Computed values

r2SCAN+D4 run on monoclinic As2Te3 finished: volume per atom = 30 A^3/atom [expt.: volume = 28.25 Å³/atom (diffraction)]
DFT-r2SCAN run on DyMnSi (Pnma) finished: volume per atom = 19 A^3/atom
DFT-r2SCAN run on ZrMoO4 (Cmmm) finished: volume per atom = 12 A^3/atom
DFT-r2SCAN run on HfNb2C2 (R-3m) finished: volume per atom = 13 A^3/atom
DFT-r2SCAN run on Fe3Co4Ga (Im-3m) finished: volume per atom = 11 A^3/atom
DFT-HSE06 run on MgCr2O4 (Fd-3m) finished: volume per atom = 10 A^3/atom [expt.: volume = 10.33 Å³/atom (diffraction)]
DFT-r2SCAN run on NaGeN (P63mc) finished: volume per atom = 14 A^3/atom
DFT-r2SCAN run on V6Mo5Al (Immm) finished: volume per atom = 14 A^3/atom
r2SCAN+U run on NiP2O6 (C2/c) finished: volume per atom = 12 A^3/atom
DFT-r2SCAN run on YFe2Ga (Pmma) finished: volume per atom = 17 A^3/atom
r2SCAN+rVV10 run on AgCuZnGeTe4 (I-4) finished: volume per atom = 28 A^3/atom
DFT-r2SCAN run on NiPd7 (Fm-3m) finished: volume per atom = 15 A^3/atom